[SOGGA11] Ti2Ni3 (space group C2/m): formation energy = -0.35 eV atom⁻¹
[PBEsol] KGaSe2 (space group I4/mcm), keeping the KGaPo2 lattice: calculated E_g^dir = 1.448 eV
[r²SCAN] Mg3ZnSTe3 (space group R3m): electron effective mass = 0.19 mₑ
[HSE06] KLaS2 (space group R-3m), uniaxial strain ∥ [1-100]: -1.5%: volume per atom = 29.0 Å3/atom [experiment: unstrained KLaS2 (R-3m): volume = 28.79 Å³/atom (300 K, diffraction)]
[PBEsol] Ba3Sc2Cu2O5S2 (space group I4/mmm), -0.75% uniaxial strain along [001]: volume per atom = 16.1 Å3/atom
[HSE06] Al2TaAsO8 (space group Cmmm): calculated E_g^dir = 3.103 eV, orientationally averaged effective hole mass (harmonic average) = 1.564 mₑ, arithmetic mean of the Voigt and Reuss shear moduli = 145.5 GPa, E_VRH = 362.9 GPa, ν (Hill average) = 0.247, polycrystalline longitudinal sound velocity = 8.274 km/s
[vdW-DF3-opt2] Ag2HfWO6 (space group R-3): volume per atom = 12.2 Å3/atom
[TM] V3Mo3Ge2 (space group R32): formation energy = -0.43 eV atom⁻¹
[SevenNet-0 (machine-learned potential)] WPdNi4 (space group F-43m): arithmetic mean of the Voigt and Reuss shear moduli = 77.64 GPa, E_VRH = 207.9 GPa, C11 = 290.1 GPa, C12 = 177.2 GPa, C44 = 96.10 GPa, ν (Hill average) = 0.339
[N12] PdSnSb (space group F-43m): wavenumber of the lowest-lying optical phonon at the Brillouin zone centre (negative if imaginary) = 117.2 cm^-1
[PBEsol] CsAu2F3 (space group Immm): volume per atom = 20.3 Å3/atom
[PBEsol] Ta2WCo (space group Fm-3m), keeping the Ta2WRu lattice (remark: without LO-TO splitting): highest phonon wavenumber at q = 0 (without LO–TO splitting) = 189 cm^-1
[PBEsol] RbVOCl4 (space group C2): calculated E_gap = 1.19 eV
[HSE06] TiGeN2O (space group Cc): polycrystalline longitudinal sound velocity = 6.685 km/s, transverse elastic wave velocity in the polycrystal = 3.507 km/s, Debye characteristic temperature from elastic data = 470.0 K
[r²SCAN] Mg4YSc3Ir2 (space group Amm2), -0.75% biaxial strain in the (010) plane: wavenumber of the lowest-lying optical phonon at the Brillouin zone centre (negative if imaginary) = 89.97 cm^-1
[HISS] Tl2H2I3Br (space group Fmm2), -1% isotropic strain within the (001) plane (remark: without LO-TO splitting): highest phonon wavenumber at q = 0 (without LO–TO splitting) = 1820 cm^-1
[MACE-MPA-0 (machine-learned potential)] Ti2ZnN (space group P6_3/mmc), uniaxial strain ∥ [1-100]: -2.4% (remark: without LO-TO splitting): highest phonon wavenumber at q = 0 (without LO–TO splitting) = 501 cm^-1
[vdW-DF3-opt2] RbLiAg2Te2 (space group P-3m1): wavenumber of the lowest-lying optical phonon at the Brillouin zone centre (negative if imaginary) = 19.18 cm^-1
[r²SCAN] K2BaSrI6 (space group R3), -1% biaxial strain in the (0001) plane: volume per atom = 50.3 Å3/atom
[r²SCAN] Mo3WO12 (space group Cm), -2.4% biaxial strain in the (001) plane: cell parameter a = 10.45 Å, b = 10.44 Å, cell parameter along the c axis = 4.089 Å, density = 4.941 g/cm3, mean nearest-neighbour distance = 1.754 Å, minimum distance from Mo to its nearest neighbors = 1.703 Å
[PBEsol] Mg2Cd3S5 (space group R-3m), +2% biaxial strain in the (10-10) plane, other dimensions held (remark: without LO-TO splitting): highest phonon wavenumber at q = 0 (without LO–TO splitting) = 342 cm^-1
[r²SCAN] Hf3VP4 (space group P3m1), keeping the Hf3TiP4 lattice: wavenumber of the lowest-lying optical phonon at the Brillouin zone centre (negative if imaginary) = 76.02 cm^-1
[r²SCAN] In3Al2N3As2 (space group R3m): wavenumber of the lowest-lying optical phonon at the Brillouin zone centre (negative if imaginary) = 30.43 cm^-1
[r²SCAN] Nb3Cu2 (space group I4/mmm): density = 8.613 g/cm3, mean nearest-neighbour distance = 2.679 Å, cell parameter a = 3.285 Å, cell parameter along the c axis = 14.50 Å, mean distance between the niobium site and the 14 closest atoms = 2.946 Å